DFT results

[TM] Ga4NP2Sb (No. 156): calculated band gap = 0.00 eV
[PBEsol] MgCd5ZnTe7 (No. 160): mean electron effective mass = 0.08 electron masses
[MS2] GaTaO4 (No. 65): calculated band gap = 2.23 eV [experimental value: GaTaO4 (P2/c): band gap = 4.61 eV (powder, diffuse reflectance)]
[PBEsol] Ni3Pd (Fmmm): volume = 11.5 Å³ per atom
[r2SCAN] hexagonal LiO (No. 194), +1.6% biaxial strain in the (0001) plane: volume = 8.2 Å³ per atom [experimental value: unstrained LiO (P63/mmc): volume = 8.37 Å³/atom (diffraction)]
[RS-DDH] TlNbOBr4 (No. 5), at 4 GPa: calculated band gap = 1.58 eV
[PBEsol] Sr2CdSb2 (No. 36), -1% uniaxial strain along [001]: volume = 32.4 Å³ per atom
[r2SCAN0] 1T-HfS2 (P-3m1): calculated band gap = 2.76 eV [experimental value: band gap = 1.96 eV (1T octahedral layered)]
[B3PW91] K2PdSe2 (No. 71): calculated smallest direct gap = 2.692 eV
[LDA] LiSrBi (P63/mmc): volume = 27.3 Å³ per atom
[HSE06] Ag2Sn3 (P-3m1): bulk modulus = 59 GPa
[HSE06] tetragonal zircon BiVO4, +1.6% uniaxial strain along [100]: lattice constant c = 6.384 Å, density = 6.218 g/cm³, mean distance to the nearest neighbour = 1.816 Å, shortest distance from V to its first shell of neighbours = 1.701 Å, longest distance from V to its first shell of neighbours = 1.704 Å, mean transverse strain = -0.285 % [experimental value: unstrained BiVO4 (dreyerite, I41/amd): density = 6.25 g/cm³ (X-ray); unstrained BiVO4 (dreyerite, zircon type, I41/amd): a = 7.303, c = 6.458 Å]
[PBEsol+U] ZnGa2SeSTe2 (No. 1): hole mass (harmonic mean over directions) = 0.259 m_e
[vdW-DF3-opt2] Nb2InC (No. 160): density of states within about 0.2 eV of the Fermi level = 0.430 states/eV per atom, mean Fermi velocity = 4.409 10⁵ m/s
[r2SCAN] RbO2Cl (No. 63), -1% biaxial strain in the (001) plane: volume = 19.8 Å³ per atom
[PBEsol] Mg2Cd3ZnSe6 (No. 115): lowest optical phonon at the zone centre (negative if imaginary) = 31.62 cm⁻¹
[PET-OMAD-S (machine-learned potential)] InGaS2 (No. 11): volume = 26.7 Å³ per atom
[DD-PBE0] CaCdZn2Se4 (No. 25): calculated band gap = 2.35 eV
[PBEsol+SOC] LaNiB2 (No. 38): calculated band gap = 0.00 eV
[PBEsol] CsVI3 (No. 194) (remark: not the ground state; without LO-TO splitting): highest zone-center phonon frequency = 243 cm⁻¹
[PBEsol0] LaAsO4 (No. 141): calculated band gap = 6.75 eV
[PBEsol] AlScInN3 (No. 10): bulk modulus = 209 GPa
[HSE06] Ag9Pt (No. 123): density of states within about 0.2 eV of the Fermi level = 0.256 states/eV per atom
[HSEsol] Ca2VO3 (No. 12) (remark: doubtful): hole mass (harmonic mean over directions) = 2.989 m_e